First-principles data

Crystal & Space group & Case & Theory & Result & measured \\
\hline
MgZn5O6 & Cm & -0.8% biaxial strain in the (001) plane & HSE06@PBE & calculated lowest direct band-gap energy E_dir 2.819 eV & - \\
Ca2Sc2CAs2 & P-6m2 & +2.4% uniaxial strain along [0001] & PBEsol & volume 22.9 Å3/atom & - \\
Pb3SnTi2O9 & Cm & +1% uniaxial strain along [010], other dimensions held & LDA+U & hole effective mass (harmonic mean over directions) 0.598 m₀ & - \\
AgCuAs2S2 & Pmn21 & - & PBE & largest S–ligand distance in the first coordination shell 2.542 angstrom & - \\
Na2H6SnO6 & - & 2D slab & PBEsol & EA 2.00 eV & - \\
CsCl-type RbBr & Pm-3m & under uniaxial strain of +1.5% in the [110] direction & PBE & strain energy Es 0.343 meV per atom; uniaxial stress (+ tensile, − compressive) 0.196 GPa & - \\
niningerite (MgS) & - & - & PBEsol & volume 17.7 Å3/atom & volume = 17.61 Å³/atom (diffraction) \\
LaLiH2F2 & R3m & at 8 GPa & CHGNet 0.3.0 (machine-learned potential) & volume 11.3 Å3/atom & - \\